Simulation summary

Pb4SSe2Te (F222); mBJ (remark: doubtful); extinction coefficient at 589 nm 1.287
Li2TaO3 (Immm, no. 71); LAK; calculated band gap 0.00 eV
SnGePb4 (Cm, no. 8); MS1 (remark: doubtful: it includes the strain energy of another functional's geometry); formation energy 0.17 eV/atom
LaRh2Ga2 (P4/nmm, no. 129); PBEsol; elastic constant C33 181.1 GPa; elastic constant C44 27.56 GPa; Poisson's ratio (Hill average) 0.385; longitudinal speed of sound in a polycrystal 4.439 km/s; transverse speed of sound in a polycrystal 1.920 km/s; elastic Debye temperature 244.6 K; vs experiment: Debye temperature 220 K (polycrystal, calorimetric, relaxation calorimetry)
C22H18B2 (P21/c, no. 14), at 8 GPa; HSE06+D3; calculated smallest direct gap 2.589 eV
CoPd2NiSi4 (Pm); MACE-MPA-0 (machine-learned potential); bulk modulus 166 GPa
Cu4HfZrSe6 (Pm, no. 6), -0.8% uniaxial strain along [010]; r²SCAN+D3(BJ); energy relative to the unstrained cell 0.552 meV/atom; uniaxial stress, positive in tension -0.954 GPa
C10H34N4Na2O22P4 (P-1); LDA (remark: doubtful: it includes the strain energy of another functional's geometry); formation energy -1.14 eV/atom